{"formula": "Zr2PdH2", "sg": "I4/mmm, no. 139", "xc": "SevenNet-0 (machine-learned potential)", "remark": "without LO-TO splitting", "highest Γ-point phonon frequency [cm^-1]": 1162}
{"formula": "MgYAu2Hg2", "sg": "P-3m1", "xc": "PET-OMAD-S (machine-learned potential)", "remark": "without LO-TO splitting", "highest Γ-point phonon frequency [cm^-1]": 239}
{"formula": "CdZn2HgSeTe3", "sg": "Cm", "xc": "Stillinger-Weber (force field)", "remark": "without LO-TO splitting", "highest Γ-point phonon frequency [cm^-1]": 290}
{"formula": "ZrTiTe4", "sg": "P2/m", "case": "+2.4% biaxial strain in the (100) plane", "xc": "LDA", "remark": "without LO-TO splitting", "highest Γ-point phonon frequency [cm^-1]": 244}
{"formula": "smithsonite (ZnCO3)", "sg": "R-3c", "case": "at 4.5 GPa", "measured": "ZnCO3 (R-3c) at ambient pressure: highest zone-centre phonon 1408 cm⁻¹ (powder, Raman)", "xc": "r²SCAN", "remark": "without LO-TO splitting", "highest Γ-point phonon frequency [cm^-1]": 1438}
{"formula": "Hf2PtSe6", "sg": "P-3m1, no. 164", "xc": "rVV10", "remark": "without LO-TO splitting", "highest Γ-point phonon frequency [cm^-1]": 217}
{"formula": "GaAl2N3", "sg": "Immm, no. 71", "xc": "r²SCAN", "remark": "without LO-TO splitting", "highest Γ-point phonon frequency [cm^-1]": 674}
{"formula": "HfV4", "sg": "C2/m, no. 12", "case": "on the lattice of HfNb4", "xc": "HSE", "remark": "without LO-TO splitting", "highest Γ-point phonon frequency [cm^-1]": 209}
{"formula": "Al2C", "sg": "P-3m1, no. 164", "xc": "PET-OMat-S (machine-learned potential)", "remark": "without LO-TO splitting", "highest Γ-point phonon frequency [cm^-1]": 1232}
{"formula": "PbNi2Sn2O7", "sg": "I4/mmm, no. 139", "xc": "GGA-PBEsol", "remark": "not the ground state; without LO-TO splitting", "highest Γ-point phonon frequency [cm^-1]": 759}
{"formula": "AgCuHgSnS4", "sg": "I-4, no. 82", "case": "+1.5% biaxial strain in the (100) plane, other dimensions held", "xc": "r²SCAN", "remark": "without LO-TO splitting", "highest Γ-point phonon frequency [cm^-1]": 321}
{"formula": "ScIn3GaN5", "sg": "R3m, no. 160", "xc": "GGA-PBEsol", "remark": "without LO-TO splitting", "highest Γ-point phonon frequency [cm^-1]": 653}
{"formula": "CaAlAg4", "sg": "F-43m, no. 216", "xc": "GGA-PBEsol", "remark": "without LO-TO splitting", "highest Γ-point phonon frequency [cm^-1]": 254}
{"formula": "TlScF6", "sg": "R-3, no. 148", "xc": "GGA-PBEsol", "remark": "without LO-TO splitting", "highest Γ-point phonon frequency [cm^-1]": 581}
{"formula": "MnAg2SnTe4", "sg": "I-42m", "xc": "r²SCAN", "remark": "without LO-TO splitting", "highest Γ-point phonon frequency [cm^-1]": 190}
{"formula": "Ga3Al2As4Sb", "sg": "R3m", "xc": "GGA-PBEsol", "remark": "without LO-TO splitting", "highest Γ-point phonon frequency [cm^-1]": 363}
{"formula": "Cd2HgMgSe4", "sg": "Pmm2", "case": "on the lattice of Cd2HgMgS4", "xc": "HSE", "remark": "without LO-TO splitting", "highest Γ-point phonon frequency [cm^-1]": 353}
{"formula": "K3RbBr4", "sg": "Cmmm", "case": "on the lattice of K3RbCl4", "xc": "r²SCAN", "remark": "without LO-TO splitting", "highest Γ-point phonon frequency [cm^-1]": 171}
{"formula": "InAl4BSb6", "sg": "P3m1", "xc": "r²SCAN", "remark": "without LO-TO splitting", "highest Γ-point phonon frequency [cm^-1]": 545}
{"formula": "HfZrCo2As2", "sg": "P-4m2, no. 115", "xc": "BEEF-vdW", "remark": "without LO-TO splitting", "highest Γ-point phonon frequency [cm^-1]": 262}
{"formula": "KCaP", "sg": "P4/nmm, no. 129", "xc": "PET-MAD-S 1.6 (machine-learned potential)", "remark": "without LO-TO splitting", "highest Γ-point phonon frequency [cm^-1]": 256}
{"formula": "NiSi (nickel monosilicide)", "sg": "Pmmn, no. 59", "case": "+3.38% shear strain between [001] and [010]", "measured": "NiSi (Pnma): highest zone-centre phonon 398 cm⁻¹ (film, Raman scattering at room temperature)", "xc": "PET-OMat-S (machine-learned potential)", "remark": "without LO-TO splitting", "highest Γ-point phonon frequency [cm^-1]": 413}
{"formula": "Cd2HgSe3", "sg": "Imm2", "xc": "r²SCAN", "remark": "without LO-TO splitting", "highest Γ-point phonon frequency [cm^-1]": 188}
{"formula": "Ga8TeSe7", "sg": "P3m1, no. 156", "case": "+0.75% uniaxial strain along [11-20]", "xc": "r²SCAN+D3(BJ)", "remark": "without LO-TO splitting", "highest Γ-point phonon frequency [cm^-1]": 306}